Computed values

* SrAl2ZrO6 (space group P4/mmm), at 4 GPa: PET-MAD-S 1.6+D3(BJ) (machine-learned potential) mean atomic volume 9.8 A^3/atom
* h-BN (space group P63/mmc, hexagonal), uniaxial strain ε = +1.6% along [1-100]: GW (G0W0@PBE) calculated energy band gap 4.99 eV [experimental value: unstrained BN (hexagonal layered, P63/mmc): band gap = 6.08 eV (two-photon excitation spectroscopy)]
* O4TiV (space group Pnc2, orthorhombic): DFT-r2SCAN lattice constant a 4.845 angstrom, unit-cell parameter b 4.502 angstrom, c-axis length 5.478 angstrom, calculated density 4.524 g/cm3, ⟨d_NN⟩ 1.875 angstrom, shortest bond length from V to its first coordination sphere 1.879 angstrom
* SSeSn (space group Cc, monoclinic), uniaxial strain ε = +0.8% along [010]: MACE-MPA-0 (machine-learned potential) E(ε) − E(0) 0.056 meV per atom, longitudinal stress in uniaxial tension (+) or compression (−) 0.073 GPa